Simulation summary

Task: estimate the DFT (r2SCAN) result for the orthorhombic HfCrB4 (131) surface [Cmmm].
Answer: surface formation energy 2.5 J m⁻²

Q: What does r2SCAN+U give for orthorhombic LiNiMnO4 [Imma]?
A: The bulk modulus B is 139 GPa.

Q: What does hybrid DFT (HSE06) give for monoclinic YCuW2O8 [P2/c]?
A: The calculated smallest valence-to-conduction band separation at the same k-point is 2.25 eV.

Q: What does hybrid DFT (HSE06) give for tetragonal zinc antimonate [P4_2/mnm]?
A: The calculated smallest valence-to-conduction band separation at the same k-point is 2.85 eV, the bandgap calculated with spin–orbit coupling (SOC) is 2.86 eV, the calculated density is 6.62 g cm⁻³ and the decomposition energy (negative if stable) is -117 meV atom⁻¹.
When it is measured, the band gap is 3.31 eV (single crystal, 295 K, UV-vis absorption edge) and the density is 6.75 g/cm³ (tetragonal, C4 type).

Q: What does DFT (r2SCAN) give for the (101) surface of Cu2ZnSnTe2Se2 [P1]?
A: The surface formation energy is 0.4 J m⁻².

Q: What does Boltzmann equation in r2SCAN give for gamma-CuBr [F-43m]?
A: The mean phonon Γ/ω at 300 K (r2SCAN BTE) is 20.60 %.

Q: What does r2SCAN, harmonic give for rhombohedral lutetium carbodiimide [R-3c]?
A: The r2SCAN frequency of the lowest optical mode at Γ (negative values denote imaginary frequencies) is 52 1/cm, the highest zone-centre mode frequency from r²SCAN, neglecting LO–TO splitting is 2273 1/cm, the lowest phonon frequency at cell-doubling wave vectors from r2SCAN (negative values denote imaginary modes) is 35 1/cm, the frequency of the most unstable phonon mode from r2SCAN (negative, or 0 if all modes are stable) is 0 1/cm, the r²SCAN maximum phonon frequency ω_max is 2273 1/cm and the average phonon frequency (r2SCAN) is 581 1/cm.
Experimentally, it has a highest zone-centre phonon of 2080 cm⁻¹ (infrared).

Q: What does r2SCAN+D4 give for orthorhombic Hg3I2 [Fdd2]?
A: The calculated density is 7.54 g cm⁻³ and the decomposition energy (negative if stable) is 48 meV atom⁻¹.

Q: What does hybrid DFT (HSE06) give for CsNaHfTe3 [Cmcm]?
A: The calculated band gap E_g is 0.9 eV.

Q: What does HSE06+D3 give for orthorhombic Hf3O3N2 [Cmcm]?
A: The atomic volume is 14 Å^3/atom.

Q: What does r2SCAN+rVV10 give for orthorhombic TaW3 [Immm]?
A: The shear modulus μ is 135 GPa and the elastic modulus (E) is 351 GPa.

Q: What does harmonic phonons (r2SCAN, with PBEsol+U's Born charges) give for monoclinic CuMnO2 [C2/m]?
A: The r2SCAN frequency of the lowest optical mode at Γ (negative values denote imaginary frequencies) is 124 1/cm, the highest zone-centre mode frequency from r²SCAN, neglecting LO–TO splitting is 683 1/cm, the lowest phonon frequency at cell-doubling wave vectors from r2SCAN (negative values denote imaginary modes) is 43 1/cm, the frequency of the most unstable phonon mode from r2SCAN (negative, or 0 if all modes are stable) is 0 1/cm, the r²SCAN maximum phonon frequency ω_max is 719 1/cm and the average phonon frequency (r2SCAN) is 337 1/cm.
In experiments on it, the highest zone-centre phonon is 679 cm⁻¹ (powder, Raman scattering at room temperature).

Task: estimate the r2SCAN+rVV10 result for orthorhombic La5Sb4Te [Immm].
Answer: atomic volume 35 Å^3/atom

Task: estimate the hybrid DFT (HSE06) result for double perovskite Ba2MgMoO6.
Answer: calculated smallest valence-to-conduction band separation at the same k-point 3.52 eV
As measured, it has a band gap of 2.7 eV (powder, diffuse reflectance).

Task: estimate the phonons alone in r2SCAN, at 300 K result for cubic ScNi4Sn [F-43m].
Answer: electron mean free path λ at 300 K (r2SCAN) 3.2 nm

Task: estimate the DFT (r2SCAN) result for monoclinic Nb2Se2S [P2_1/m].
Answer: bulk modulus B 78 GPa

Q: What does DFT-PBEsol give for ScCoSi [Pnma]?
A: The calculated band gap E_g is 0.0 eV.

Q: What does DFT (r2SCAN) give for orthorhombic Sc3BO6 [Cmc2_1]?
A: The calculated density is 3.98 g cm⁻³, the decomposition energy (negative if stable) is 56 meV atom⁻¹ and the cohesive energy E_c is 7.04 eV atom⁻¹.

Task: estimate the r2SCAN+U result for spinel cobalt rhodium oxide.
Answer: shear modulus μ 61 GPa and elastic modulus (E) 167 GPa

Task: estimate the r2SCAN+U+rVV10 result for tetragonal calcium superoxide [I4/mcm].
Answer: net spin moment 0.0 μB per atom

Task: estimate the AMSET without the carriers' screening of phonons (r2SCAN's bands fitted to HSE06's, with spin-orbit coupling) result for chalcopyrite magnesium germanium diarsenide.
Answer: ratio of POP to total scattering rate for holes in the pristine crystal at T = 600 K 93 %, ratio of the maximum p-type power factor along the best axis to the worst-axis power factor at the same carrier concentration (AMSET, 600 K) 1.1, (S²σ)_max for hole doping along the highest-PF axis (AMSET, T = 600 K) 24.5 μW/(cm K²), p-type conductivity at p = 10¹⁹ cm⁻³ and 600 K (AMSET) 86 S/cm and AMSET-calculated mobility at 600 K for a hole concentration of 10¹⁹ cm⁻³ 54 cm2/V·s

Q: What does DFT (r2SCAN) give for Ag2HgSnSe2S2 [C2]?
A: The atomic volume is 26 Å^3/atom.

Q: What does HSEsol give for monoclinic InAsS [P2_1/m]?
A: The net spin moment is 0.0 μB per atom.

Task: estimate the the Boltzmann equation for a metal (on r2SCAN's electron-phonon coupling, with PBEsol's spin-orbit correction) result for rhombohedral LuZrN2 [R-3m].
Answer: electron MFP at 300 K (r²SCAN, incl. SOC correction if any) 8.1 nm, intrinsic (phonon-limited) resistivity ρ_e-ph at T = 300 K (r²SCAN plus SOC correction, if any) 14.24 μΩ cm, electrical resistivity of a square nanowire 8 nm wide at 300 K (r2SCAN, with any SOC correction) 28.8 μΩ cm, electron transport relaxation time τ_tr at 300 K (Drude model, r2SCAN, incl. any SOC correction) 8.5 fs, resistivity anisotropy ρ_max/ρ_min (r2SCAN, with any spin-orbit correction) 1.01 and phonon-limited resistivity at 300 K along the most conductive direction (r2SCAN, with any spin-orbit correction) 14.12 μΩ cm

Q: What does DFT (r2SCAN) give for orthorhombic Y3Al4 [Immm]?
A: The calculated band gap E_g is 0.0 eV.

Q: What does r2SCAN+rVV10 give for rhombohedral ordered Hg0.5Cd0.5Te0.5Se0.5 [R3m]?
A: The net spin moment is 0.0 μB per atom.

Task: estimate the r2SCAN+rVV10 result for the (100) surface of Cu2ZnSiTe2S2 [C2] (remark: may be polar).
Answer: surface formation energy 1.0 J m⁻²

Q: What does DFT (r2SCAN) give for KCuZrS3 [Cmcm] (carriers: holes, per-atom: 0.1)?
A: The superconducting critical temperature T_c at a hole concentration of 0.1 per atom in r2SCAN is 0.0 K, the r2SCAN-based critical temperature for superconductivity in anisotropic theory under p-type doping of 0.1 holes per atom is 0.0 K, the r2SCAN electron-phonon coupling constant λ at a doping of 0.1 holes per atom is 0.26 and the r2SCAN logarithmically averaged phonon energy ħω_log at a doping of 0.1 holes per atom is 15.3 meV.

Q: What does r2SCAN+rVV10 give for the rhombohedral RbIrS2 (0001) surface [R-3m] (remark: may be polar)?
A: The surface formation energy is 1.3 J m⁻².

Task: estimate the Boltzmann equation in the hybrid HSE06 result for monoclinic LaCrPO6 [Cc] (temperature: 300).
Answer: HSE06-BTE average phonon linewidth normalized by frequency at 300 K 3.04 % and relative coherence contribution to the lattice thermal conductivity at 300 K (BTE, HSE06) 15.61 %

Task: estimate the r2SCAN+rVV10 result for CaAs [P-62m].
Answer: net spin moment 0.0 μB per atom

Q: What does DFT (r2SCAN) give for tetragonal HfCuAu [I4mm]?
A: The atomic volume is 17 Å^3/atom.